Calculated properties

[DFT-PBE] CaMn₂PAs (P3m1), under 8 GPa pressure: net magnetization = 0.00 μB/atom
[DFT-PBE] CoAg2Cu5 (P3m1), -2.25% uniaxial strain along [1-100], other dimensions held: net magnetization = 0.20 μB/atom
[DFT-PBE] orthorhombic lanthanum scandium oxide (Pnma), +3% [001] uniaxial strain: calculated E_g (direct) = 4.004 eV; vs experimental value: unstrained LaScO3 (Pnma): band gap 6.0 eV (onset of optical conductivity)
[DFT-PBEsol] Sr₄As₂O (I4/mmm), under uniaxial strain of +3% in the [110] direction, other dimensions fixed: strain energy per atom = 6.701 meV atom⁻¹, uniaxial stress (tension positive) = 2.627 GPa
[DFT-r2SCAN] ScAl₃N₄ (P-43m), same cell size and shape as GaAl₃N₄: calculated E_g (direct) = 4.311 eV
[DFT-PBE] WSnGe2O8 (P2/m): calculated electronic band gap = 0.00 eV
[DFT-r2SCAN] Hf₃ZrTiN₅ (Imm2), biaxial ε_∥ = +0.75%, (001) plane: V/N = 11.4 Å3/atom
[revPBE] hafnium zirconate (P2₁), biaxial ε_∥ = +1.6%, (100) plane: calculated electronic band gap = 3.69 eV
[MACE-MPA-0 (machine-learned potential)] Sc2InN3 (C2/m), C2/m order with 44% unlike pairs: E_form = -1.21 eV/atom
[DFT-r2SCAN] B2 TiRu (Pm-3m), -1.6% biaxial strain in the (110) plane (remark: without LO-TO splitting): top zone-centre optical mode = 246 cm^-1
[PET-OMAD-S (machine-learned potential)] Sc5AlN6 (Cm): V/N = 12.6 Å3/atom
[DFT-PBEsol] CdHg₂Zn₃O₆ (Cm): E_form = -0.97 eV/atom
[PET-OMAD-S (machine-learned potential)] Sc4In3N7 (R3m): isotropic shear modulus μ (Hill approximation) = 115.3 GPa, aggregate Young's modulus Y (VRH) = 287.3 GPa, elastic stiffness constant C11 = 370.0 GPa, elastic stiffness constant C12 = 111.0 GPa, elastic stiffness constant C13 = 96.11 GPa, elastic stiffness constant C33 = 350.9 GPa
[DFT-r2SCAN] calcite CaCO3 (R-3c): static dielectric constant = 8.5; vs experimental value: static permittivity 8 (calcite, typical rounded value, at MHz to GHz)
[DFT-r2SCAN] TiVCu2 (Pmm2): calculated electronic band gap = 0.00 eV
[HSE03] YScAl₂N₄ (Pmm2), -3% equibiaxial strain in (001), other strain components zero: calculated electronic band gap = 1.47 eV